Q: What does DFT-PBEsol give for the neutral Al vacancy (VAl) (12-fold site) in BaPt₄Al₆ intermetallic (space group P-6m2) (supercell size: 33 atoms)?
A: The mean density of states in a window of roughly ±0.4 eV centred on E_F is 0.393 states/eV per atom.

Q: What does DFT-HSE06 give for a neutral interstitial O atom (Oᵢ) in americium(III) chloride (space group P6₃/m) (supercell size: 24 atoms) (remark: doubtful)?
A: The mean density of states in a window of roughly ±0.4 eV centred on E_F is 0.000 states/eV per atom.

Q: What does DFT-HSE06 give for a neutral Sn vacancy (site 5 of 5) in Sn5Ge4Si (space group Cm) (30-atom cell)?
A: The mean density of states in a window of roughly ±0.4 eV centred on E_F is 0.218 states/eV per atom.

Task: estimate the DFT (LDA) result for a neutral Sn interstitial in Sn2Se3 (space group R-3m) (35-atom cell).
Answer: mean density of states in a window of roughly ±0.4 eV centred on E_F 0.451 states/eV per atom

Q: What does DFT-r2SCAN give for neutral antisite Rh on the As sublattice (RhAs) (5-fold site) in Ca₂TiRh₄As₃ (calcium titanium rhodium arsenide) (space group P-4m2) (supercell size: 30 atoms)?
A: The mean density of states in a window of roughly ±0.4 eV centred on E_F is 0.553 states/eV per atom.

Task: estimate the BLYP result for Pb substituting for Al in MnAl (space group P4/mmm) (1 in 16).
Answer: mean density of states in a window of roughly ±0.4 eV centred on E_F 0.599 states/eV per atom, spin polarisation near the Fermi level -39.82 %, total magnetic moment per cell 35.7 μB and largest atomic spin magnetic moment 2.251 μB

Q: What does r2SCAN+SOC give for YbOs₂ intermetallic (space group P6₃/mmc)?
A: The mean density of states in a window of roughly ±0.4 eV centred on E_F is 3.176 states/eV per atom.

Q: What does SG4 give for Hf3Zr2TiGe3 (space group Amm2)?
A: The mean density of states in a window of roughly ±0.4 eV centred on E_F is 0.652 states/eV per atom.

Q: What does OFR2 give for low-temperature orthorhombic La₂NiO₄?
A: The mean density of states in a window of roughly ±0.4 eV centred on E_F is 0.236 states/eV per atom, the spin polarisation near the Fermi level is -59.88 % and the largest atomic spin magnetic moment is 1.159 μB.
Experimentally, La2NiO4 (Cmce) has an ordered moment of 1.7 μB (for Ni, roughly, by neutron diffraction).

Task: estimate the HSEsol result for Au substituting for Ni in HfPt2Ni (space group P4/mmm) (12.5% Au).
Answer: mean density of states in a window of roughly ±0.4 eV centred on E_F 0.311 states/eV per atom

Task: estimate the SOGGA result for Au6Ag5Cu (space group Immm).
Answer: mean density of states in a window of roughly ±0.4 eV centred on E_F 0.278 states/eV per atom

Task: estimate the r2SCAN+SOC result for Ag2Al (space group P4/nmm) (remark: doubtful).
Answer: mean density of states in a window of roughly ±0.4 eV centred on E_F 0.351 states/eV per atom

Q: What does DFT-r2SCAN give for WPt₈ intermetallic (space group I4/mmm)?
A: The mean density of states in a window of roughly ±0.4 eV centred on E_F is 0.807 states/eV per atom.

Task: estimate the DFT-PBEsol result for a neutral Ni-on-Mo antisite in MoNi7 (space group Fm-3m) (32-atom cell).
Answer: mean density of states in a window of roughly ±0.4 eV centred on E_F 1.492 states/eV per atom, spin polarisation near the Fermi level -30.80 %, total magnetic moment per cell 9.392 μB and largest atomic spin magnetic moment 0.722 μB

Q: What does SCAN+rVV10 give for Li at the Zr position (LiZr) in zirconium monosulfide (space group P4/nmm) (12.5% Li-doped)?
A: The mean density of states in a window of roughly ±0.4 eV centred on E_F is 0.463 states/eV per atom.

Q: What does DFT-PBEsol give for Ti at the Zr position (TiZr) (site 2 of 2) in CaSc₂Zr₃N₆ (calcium scandium zirconium nitride) (space group P-1) (substituted fraction x = 1/9)?
A: The mean density of states in a window of roughly ±0.4 eV centred on E_F is 0.211 states/eV per atom.

Q: What does DFT-r2SCAN give for neutral antisite Ti on the Pt sublattice (TiPt) (site 2 of 5) in Ti₃NbPt₁₂ intermetallic (space group P4/mmm) (supercell size: 32 atoms)?
A: The mean density of states in a window of roughly ±0.4 eV centred on E_F is 0.654 states/eV per atom.

Q: What does DFT (LDA) give for Co at the Cu position (CoCu) in Pd₂CuIn intermetallic (space group P4/mmm) (substituted fraction x = 1/8) (remark: doubtful)?
A: The mean density of states in a window of roughly ±0.4 eV centred on E_F is 0.378 states/eV per atom and the spin polarisation near the Fermi level is -34.09 %.

Q: What does DFT-HSE06 give for Pb at the As position (PbAs) (site 3 of 3) in Ca₂TiNi₃As₄ (calcium titanium nickel arsenide) (space group C222) (substituted fraction x = 1/12) (remark: doubtful: the average over energy may be far from the value at the Fermi level itself, and can even change the other way)?
A: The mean density of states in a window of roughly ±0.4 eV centred on E_F is 0.289 states/eV per atom.

Task: estimate the BEEF-vdW result for Nb substituting for Sc in ScAu2Zn (space group Fm-3m) (25% Nb).
Answer: mean density of states in a window of roughly ±0.4 eV centred on E_F 0.520 states/eV per atom

Task: estimate the DFT-PBEsol result for La₂Y₂Hf₃ intermetallic (space group Amm2).
Answer: mean density of states in a window of roughly ±0.4 eV centred on E_F 1.368 states/eV per atom and mixing enthalpy with respect to I4/mmm Y₄Hf₃ and I4/mmm La₄Hf₃ 11.07 meV atom⁻¹

Q: What does vdW-DF-cx give for WReS4 (space group Pmmn)?
A: The mean density of states in a window of roughly ±0.4 eV centred on E_F is 0.406 states/eV per atom.

Task: estimate the DFT (LDA) result for a neutral C vacancy in Zr2PbC (space group P63/mmc) (32-atom cell).
Answer: mean density of states in a window of roughly ±0.4 eV centred on E_F 0.502 states/eV per atom

Task: estimate the AM05 result for the neutral P vacancy (VP) (4-fold site) in Y₂Cu₂P₃ (yttrium copper phosphide) (space group P-1) (supercell size: 28 atoms).
Answer: mean density of states in a window of roughly ±0.4 eV centred on E_F 0.219 states/eV per atom

Task: estimate the DFT-r2SCAN result for Cd at the Al position (CdAl) (next to 3 Al, 12 Fe and 1 Nb) in NbFe₈Al₃ intermetallic (space group P3m1) (substituted fraction x = 1/9).
Answer: mean density of states in a window of roughly ±0.4 eV centred on E_F 0.643 states/eV per atom, spin polarisation near the Fermi level -16.03 %, total magnetic moment per cell 51.25 μB and largest atomic spin magnetic moment 2.510 μB

Q: What does DFT-r2SCAN give for Cd substituting for Sn (site 2 of 3) in ZrMn6Sn6 (space group P6/mmm) (1 in 18)?
A: The mean density of states in a window of roughly ±0.4 eV centred on E_F is 0.634 states/eV per atom, the spin polarisation near the Fermi level is -38.17 %, the total magnetic moment per cell is 63.25 μB and the largest atomic spin magnetic moment is 3.820 μB.

Task: estimate the HISS result for Ba at the K position (BaK) in K₂ScRuO₆ (potassium scandium ruthenium oxide) (space group Fm-3m) (substituted fraction x = 1/8).
Answer: mean density of states in a window of roughly ±0.4 eV centred on E_F 0.382 states/eV per atom

Task: estimate the DFT-HSE06 result for the neutral Pd vacancy (VPd) in Sr₃PdGa₃ intermetallic (space group P-1) (supercell size: 28 atoms).
Answer: mean density of states in a window of roughly ±0.4 eV centred on E_F 0.556 states/eV per atom

Q: What does r2SCAN+rVV10 give for LaCoPbGeSi (space group Imm2)?
A: The mean density of states in a window of roughly ±0.4 eV centred on E_F is 0.386 states/eV per atom and the mixing enthalpy with respect to I4mm LaCoGe₂Si and I4mm LaCoPb₂Si is 46.08 meV atom⁻¹.

Task: estimate the DFT-HSE06 result for Cd at the Ca position (CdCa) in Ca₆Ag₁₆N (calcium silver nitride) (space group Im-3m) (substituted fraction x = 1/12).
Answer: mean density of states in a window of roughly ±0.4 eV centred on E_F 0.304 states/eV per atom

Task: estimate the DFT-HSE06 result for Re at the Mo position (ReMo) in TiMo₂TaS₈ (titanium molybdenum tantalum sulfide) (space group P-6m2) (substituted fraction x = 1/6) (remark: doubtful: the cells may be in different spin or electronic states, so their differences needn't come from the stated change).
Answer: mean density of states in a window of roughly ±0.4 eV centred on E_F 0.235 states/eV per atom

Q: What does SOGGA give for WPd₃ intermetallic (space group Fmmm)?
A: The mean density of states in a window of roughly ±0.4 eV centred on E_F is 0.627 states/eV per atom.